Simulation summary

Task: estimate the DD-r²SCANH result for anatase TiO₂ [I4₁/amd, tetragonal].
Answer: calculated E_gap 3.94 eV
Measurements on it find a band gap of 3.2 eV (anatase).

Q: What does r²SCAN+rVV10 give for SnPO₄F [Pnma, orthorhombic]?
A: The shear modulus of elasticity is 41 GPa and the Young's modulus is 105 GPa.

Q: What does r²SCAN give for a (010)-oriented surface of Ta₂CaO₆ [Pbcn, orthorhombic]?
A: The γ_surf is 1.08 J/m^2.

Q: What does strained cells' stresses (r²SCAN+rVV10) give for SnS [Ama2, orthorhombic] (temperature: 600, bands: hse06, carriers: holes, doping: 19)?
A: The longitudinal modulus used as AMSET input is 51 GPa.

Task: estimate the r²SCAN+rVV10 result for ScCsSe₂ [R3̄m, rhombohedral].
Answer: formation energy per atom -1.86 eV per atom

Task: estimate the PBEsol, with the gap widened to HSE06's result for AgSe [Pa-3] (carriers: holes).
Answer: ε∞ (scissor-corrected to the HSE06 gap) 8.9 and static relative permittivity εr with the bandgap opened to match HSE06 10.4

Task: estimate the r²SCAN+rVV10 result for BaSb2 [P21/m].
Answer: formation energy per atom -0.90 eV per atom

Task: estimate the r²SCAN result for wurtzite-derived MoZn₃N₄.
Answer: average volume per atom 12.1 Å³/atom
In experiments on it, the volume is 12.33 Å³/atom (295 K, diffraction).

Task: estimate the r²SCAN result for Au₅Sc₆ [Immm, orthorhombic].
Answer: density 9.21 g/cm³, energy relative to competing phases 71 meV/atom, cohesive energy Ec 4.50 eV per atom and total DOS at the Fermi energy 0.74 per eV per atom

Q: What does r²SCAN give for a (116)-oriented surface of Zn₄PtPd₃ [I4/mmm, tetragonal]?
A: The γ_surf is 1.48 J/m^2.

Task: estimate the r²SCAN result for Sc₂Cu₃YS₆ [R3, rhombohedral].
Answer: average volume per atom 18.8 Å³/atom

Q: What does Boltzmann equation in PET-MAD, on a structure that the potential relaxed and DFT didn't give for ScBr₂F [Immm, orthorhombic] (temperature: 300)?
A: The relative coherence contribution to the lattice thermal conductivity at 300 K (BTE, machine-learned potential) is 2.00 %, the τ_4ph⁻¹/τ_tot⁻¹ for heat-carrying phonons at T = 300 K (machine-learned potential, Boltzmann equation) is 17.0 %, the Λ at κ_cum/κL = 0.5 (MLP-based phonon BTE, 300 K) is 17.3 nm, the a-axis lattice thermal conductivity at 300 K (BTE, machine-learned potential) is 9.65 W/(m K), the lattice thermal conductivity along the b axis at 300 K from the Boltzmann transport equation with a machine-learning potential is 8.29 W/(m K) and the κL along c at 300 K (MLIP-BTE) is 0.29 W/(m K).